Computed values

WCu4 intermetallic (I4/mmm) was studied in DFT (LDA), where its average volume per atom equals 11.9 Å^3/atom.

Within mBEEF, MgSc2Pd3 intermetallic (P4/mmm) (uniaxial [110] strain of +3.6%) is found to have a strain energy of 8.845 meV atom⁻¹ and a stress along the uniaxial loading direction (positive for tension) of 4.608 GPa.

nickel gallium phosphide (NiGaP) (F-43m) was studied in BLYP, where its lowest Γ-point phonon frequency excluding acoustic modes (imaginary reported as negative) equals 175.7 cm^-1.

thallium scandium cadmium fluoride (TlScCdF6) (P312) was studied in PET-MAD-S 1.6 (machine-learned potential), where its average volume per atom equals 18.8 Å^3/atom.

Ti4ZnPd intermetallic (Cmmm) was studied in DFT-PBEsol, where its heat of formation equals -0.32 eV/atom.

Within TM, TaMnIrTl intermetallic (F-43m) is found to have a density of states within about 0.4 eV of the Fermi energy of 0.653 states/eV per atom.

lead platinum sulfide (Pb2PtS6) (C2/m) was studied in rVV10 (remark: without LO-TO splitting), where its highest optical phonon frequency at Γ equals 302 cm^-1.

molybdenum tantalum vanadium germanide (MoTaV2Ge2) (P4mm) was studied in DFT-PBEsol (remark: without LO-TO splitting), where its highest optical phonon frequency at Γ equals 323 cm^-1.

Within DFT-PBEsol, CaGeSe2 (Pm) is found to have an average volume per atom of 24.1 Å^3/atom.

beta-copper aluminum oxide was studied in DFT (LDA) (remark: doubtful: the gap is so narrow that the bands may be inverted), where its hole eff. mass (directional harmonic avg.) equals 6.226 m0. In the lab, CuAlO2 (delafossite 3R, R-3m) shows a hole mass of 0.6 m_e (single crystal, in the basal plane, 300 K, ARPES).

Within DFT-PBEsol, Mn5Hg3S8 (P3m1) (remark: not the ground state; without LO-TO splitting) is found to have a highest optical phonon frequency at Γ of 305 cm^-1.

Within DFT-r2SCAN, Hg3Zn2MgS5Se (Cm) is found to have a hole eff. mass (directional harmonic avg.) of 0.281 m0, a highest phonon frequency at q = 0 for the cell used in the calculation of 352.8 cm^-1 and a mixing enthalpy with respect to Cm MgZn5S5Se and Cm MgHg5S5Se of 8.668 meV atom⁻¹.

Within MACE-MPA-0 (machine-learned potential), cesium magnesium zinc phosphide (CsMgZn3P3) (Pmm2) is found to have a G_VRH of 17.75 GPa, a Young's modulus (Voigt–Reuss–Hill average) of 44.77 GPa, a ν (Hill average) of 0.261, a polycrystalline longitudinal sound velocity of 3.683 km/s, a v_t (polycrystal) of 2.093 km/s and a Debye characteristic temperature from elastic data of 244.1 K.

Ba6GeO8 (Fm-3m) was studied in DFT-r2SCAN (remark: doubtful: two programs disagree under PBEsol), where its heat of formation equals -2.56 eV/atom.

Within DFT-r2SCAN, InN (F-43m) (at 7.5 GPa) is found to have a length of lattice vector a of 4.920 angstrom, a mass per unit volume of 7.186 g/cm³, a nearest-neighbor distance averaged over all atoms of 2.130 angstrom, a min. N–1NN distance of 2.130 angstrom, a largest N–ligand distance in the first coordination shell of 2.130 angstrom and a volumetric strain of -4.698 %. When InN (cubic, F-43m) at ambient pressure is measured, a = 4.98 Å (300 K) and the density is 6.97 g/cm³ (X-ray).

Within DFT-PBEsol, Ba2SrH3O3Br3 (R3) (+2% uniaxial strain along [11-20]) is found to have a lowest Γ-point phonon frequency excluding acoustic modes (imaginary reported as negative) of 39.48 cm^-1, an average ε_∞ of 3.336 and a direction-averaged n(0) of 1.827.

Mg2NaKGe4O10F2 (C2/m) was studied in B3LYP, where its calculated minimum vertical band gap equals 5.438 eV.

Cd2BiSbO6 (R-3) was studied in HISS, where its elastic tensor component C13 equals 104.4 GPa, its elastic tensor component C33 equals 214.6 GPa, its elastic tensor component C44 equals 71.20 GPa, its ν (Hill average) equals 0.305, its polycrystalline longitudinal sound velocity equals 5.703 km/s and its v_t (polycrystal) equals 3.021 km/s.

BaGe2O3 (Imma) was studied in SevenNet-l3i5 (machine-learned potential), where its lowest Γ-point phonon frequency excluding acoustic modes (imaginary reported as negative) equals 46.19 cm^-1.

Within DFT-r2SCAN, strontium copper sulfide (Sr2CuS3) (Immm) is found to have a mass per unit volume of 3.923 g/cm³, a nearest-neighbor distance averaged over all atoms of 2.535 angstrom, a length of lattice vector a of 4.066 angstrom, a b lattice parameter of 4.664 angstrom, a unit-cell edge length c of 14.95 angstrom and a ⟨d⟩ from the Sr site to its 7 NNs of 3.048 angstrom.

Within DFT-r2SCAN, CuRbCs4O2Se (P4/mmm) is found to have a conduction-band effective mass of 0.54 m0.

Within DFT-PBEsol, indium arsenate (InAsO4) (Cmmm) is found to have a highest phonon frequency at q = 0 for the cell used in the calculation of 766.2 cm^-1.

Within DFT (LDA), lead selenide (PbSe) (P63mc) is found to have a lowest Γ-point phonon frequency excluding acoustic modes (imaginary reported as negative) of 20.33 cm^-1.

Within MACE-MPA-0 (machine-learned potential), magnesium cyanamide (MgCN2) (R-3m) (+1% (0001) biaxial strain) is found to have an average volume per atom of 11.7 Å^3/atom.

Within DFT-HSE06, W2MoPd (P4/mmm) is found to have a lowest Γ-point phonon frequency excluding acoustic modes (imaginary reported as negative) of 119.9 cm^-1.

RuIr3 intermetallic (Pmmm) was studied in BEEF-vdW (remark: doubtful), where its mean Fermi velocity ⟨v_F⟩ equals 5.180 10⁵ m/s.

Within MACE-MPA-0 (machine-learned potential), In2AlSe2P2 (C2/m) is found to have a heat of formation of -0.19 eV/atom.

tin silicide (SnSi5) (I-4m2) (uniaxial [001] strain of +1.5%) was studied in DFT-r2SCAN, where its average volume per atom equals 22.4 Å^3/atom.

Within r2SCAN+D3(BJ)-ATM, LaLu3S4F4 (Imm2) is found to have an average volume per atom of 16.8 Å^3/atom.

TaNbCo4Al6 (I4/mmm) was studied in MACE-MPA-0 (machine-learned potential), where its G_VRH equals 95.73 GPa, its Young's modulus (Voigt–Reuss–Hill average) equals 245.5 GPa, its highest phonon frequency at q = 0 for the cell used in the calculation equals 367.0 cm^-1, its mixing enthalpy with respect to P4/mmm NbCo2Al3 and P4/mmm TaCo2Al3 equals 0.141 meV atom⁻¹, its ν (Hill average) equals 0.282 and its polycrystalline longitudinal sound velocity equals 6.693 km/s.

RhCoIr2Ba2B4 (C222) was studied in DFT-r2SCAN, where its density of states within about 0.2 eV of the Fermi energy equals 0.245 states/eV per atom.

Within GFN1-xTB (tight binding), zinc-blende InP (F-43m) (-2.25% biaxial strain in the (110) plane, other dimensions held) is found to have a strain energy of 13.75 meV atom⁻¹ and an average in-plane normal stress (+ tensile, − compressive) of -3.859 GPa.